Calculated properties

Sn3GeO4 in Cm, at 2 GPa / B3LYP / calculated band-gap energy 2.5 eV
BNbO$_4$ in #141 / r2SCAN0 / calculated band-gap energy 5.1 eV
indium arsenate (InAsO$_4$) in #152, +0.8% biaxial strain in the (0001) plane / LDA / calculated band-gap energy 2.3 eV
wurtzite CdTe in P63mc / PBE+D3 / calculated band-gap energy 0.8 eV; vs expt.: CdTe (P63mc): band gap = 1.47 eV (film, UV-Vis absorption)
14H-SiC in P3m1, +0.75% biaxial strain in the (10-10) plane / PBE+D3 / calculated band-gap energy 1.7 eV; vs expt.: unstrained SiC (4H, P63mc): band gap = 3.23 eV (indirect)
ordered Ba$_{0.8}$Sr$_{0.2}$SnO$_3$ in #123 / r2SCAN / calculated band-gap energy 1.6 eV
Hg$_2$AsCl in #160 / PBEsol / calculated band-gap energy 0.0 eV
ordered AgAuS$_{0.5}$Se$_{0.5}$ in #38 / PBEsol (remark: doubtful: the gap is so narrow that the bands may be crossed or inverted) / calculated band-gap energy 0.1 eV